Y3In5 (space group Cmcm); PBEsol, at 300 K with vibrations; volume at 300 K with vibrations by PBEsol 25.21 Å³ per atom
Pd$_{2}$Ga$_{3}$ (space group P$\bar{3}$m1, No. 164); PBEsol, at 300 K with vibrations; volume at 300 K with vibrations by PBEsol 16.29 Å³ per atom
Ni3Ti-type TiPt$_{3}$; PBEsol, at 300 K with vibrations; volume at 300 K with vibrations by PBEsol 14.95 Å³ per atom [measured: TiPt3 (P-3m1): volume 14.61 Å³/atom (diffraction)]
zirconium tin carbide MAX phase (space group P6$_{3}$/mmc, No. 194); PBEsol, at 300 K with vibrations; volume at 300 K with vibrations by PBEsol 17.74 Å³ per atom
Ti$_{4}$MoC$_{4}$N (space group R$\bar{3}$m, No. 166); PBEsol, at 300 K with vibrations; volume at 300 K with vibrations by PBEsol 9.90 Å³ per atom
SrNi2P4 (space group Fddd); PBEsol, at 300 K with vibrations; volume at 300 K with vibrations by PBEsol 16.59 Å³ per atom